optB88-vdW run on La₃Y₂Si₂O₁₂ (space group C2/m, no. 12) finished: density of states within about 0.4 eV of the Fermi energy = 0.562 states/eV per atom
GAM run on ordered Sc₀.₅Al₀.₅N (space group R-3m, no. 166), at 5 GPa finished: mean atomic volume = 9.8 A^3/atom
LAK run on Th₂N₂Se (space group P-3m1, no. 164), -1% uniaxial strain along [1-100] finished: mean atomic volume = 20.9 A^3/atom
PBEsol run on Cd3In3P3Se2S (space group Cm), at 0.5 GPa finished: lowest zone-center optical phonon frequency (negative if imaginary) = 42.04 cm^-1
PBEsol run on SrPbN₂ (space group I-42d, no. 122) finished: hole effective mass m_h* harmonically averaged over directions = 0.348 mₑ
r²SCAN run on VFeRhPt (space group Pmmm), +1% uniaxial strain along [001], other dimensions held (remark: doubtful) finished: net spin moment = 0.42 μB/atom
PET-OMAD-S (machine-learned potential) run on Li3PTe4 (space group P-43m) finished: lowest zone-center optical phonon frequency (negative if imaginary) = 33.93 cm^-1
HSE06 run on lanthanum vanadate (space group I4₁/a, no. 88) finished: maximum zone-centre phonon frequency ω_max of the modelled cell = 878.8 cm^-1
LDA run on W₂MoS₃Se₃ (space group Cm, no. 8) finished: hole effective mass m_h* harmonically averaged over directions = 0.797 mₑ
r²SCAN run on Mg₃Ni₄Pd₂Sb₃ (space group Imm2, no. 44) finished: E_form = -0.31 eV per atom
r2SCAN+D3(BJ) run on 1T-niobium disulfide finished: cell length a = 3.371 angstrom, c lattice constant = 5.892 angstrom, density = 4.496 g/cm³, mean nearest-neighbor separation = 2.473 angstrom, mean interatomic distance between niobium and its 6 nearest neighbouring atoms = 2.473 angstrom [observed: NbS2 (P-3m1): a = 3.42, c = 5.938 Å (film, 293 K, synchrotron powder XRD); NbS2 (rhombohedral, R3m): density 4.4 g/cm³ (298 K)]
MACE-MPA-0 (machine-learned potential) run on Ta₂MoAu (space group Fm-3m, no. 225) finished: C11 = 224.4 GPa, C12 = 246.0 GPa, C44 = 72.61 GPa
r²SCAN run on Au₅Li (space group P4/mmm, no. 123) (remark: without LO-TO splitting) finished: highest Γ-point phonon frequency = 369 cm^-1
PET-OMat-S (machine-learned potential) run on ordered In₀.₂Ga₀.₆Al₀.₂N (space group R3m, no. 160), +0.8% biaxial strain in the (0001) plane finished: mean atomic volume = 12.5 A^3/atom
r²SCAN run on ordered MgHf₀.₅Ti₀.₅O₃ (space group R3, no. 146), -1.5% uniaxial strain along [0001] finished: cell length a = 5.184 angstrom, c lattice constant = 13.75 angstrom, density = 5.776 g/cm³, mean nearest-neighbor separation = 1.964 angstrom, minimum first-shell distance around Hf = 1.998 angstrom, distance from hafnium to the furthest atom in its first coordination sphere = 2.184 angstrom
r²SCAN run on tetragonal BaO2 (space group I4/mmm), -3% uniaxial strain along [100] finished: E(ε) − E(0) = 5.078 meV atom⁻¹, uniaxial stress (tension positive) = -3.079 GPa
vdW-DF2 run on ordered Ba₀.₈Ca₀.₂Te (space group I4/mmm, no. 139) finished: mean atomic volume = 44.7 A^3/atom
MS0 run on CsAgH₂I₄ (space group I422, no. 97) finished: calculated minimum direct energy gap = 1.323 eV
GFN1-xTB (tight binding) run on ordered AlP₀.₈As₀.₂ (space group I-4m2, no. 119), -2.4% uniaxial strain along [100] finished: mean atomic volume = 21.2 A^3/atom
PBEsol run on CdPbF₆ (space group R-3, no. 148), +3% biaxial strain in the (0001) plane, other dimensions held finished: lowest zone-center optical phonon frequency (negative if imaginary) = 76.66 cm^-1
r2SCAN0 run on SrPbSe₂ (space group P4/mmm, no. 123) finished: calculated energy band gap = 2.18 eV
PBEsol run on GaAl₄N₂P₃ (space group I-4m2, no. 119), +1.6% biaxial strain in the (001) plane, other dimensions held (remark: without LO-TO splitting) finished: highest Γ-point phonon frequency = 559 cm^-1
PBEsol run on LaEuPo2 (space group P4/mmm), +1.5% shear strain between [001] and [100] finished: net spin moment = 1.76 μB/atom
r2SCAN+D3(BJ)-ATM+SOC run on BaMgIn3 (space group I-4m2), -1% biaxial strain in the (001) plane finished: mean atomic volume = 28.6 A^3/atom
SevenNet-l3i5 (machine-learned potential) run on Nb4B2SnP (space group P-6m2) (remark: without LO-TO splitting) finished: highest Γ-point phonon frequency = 569 cm^-1
HSE06 run on InGaAs2 (space group Cm) finished: calculated minimum direct energy gap = 0.640 eV [observed: Ga0.5In0.5As (alloy, F-43m): band gap 0.72 eV (polycrystal, 300 K, direct, n = 5e16 to 2.5e18 cm-3, photoconductivity)]
HSE06 run on Ti2IrN (space group R-3m) finished: E_form = -1.33 eV per atom
r²SCAN run on CaCuP (space group P6₃/mmc, no. 194) finished: density of states within about 0.2 eV of the Fermi energy = 0.087 states/eV per atom
PBEsol run on NbRuRhCu (space group Pmmm, no. 47) finished: room-temperature resistivity = 26.2 micro-ohm cm
PBEsol run on NaAu₃TiS₄ (space group P-43m, no. 215) finished: calculated energy band gap = 0.24 eV
PBEsol run on Zr2Pd4ZnAl (space group P-3m1) finished: E_form = -0.75 eV per atom
HSE06 run on InGa2P2Sb (space group Imm2) finished: calculated energy band gap = 0.81 eV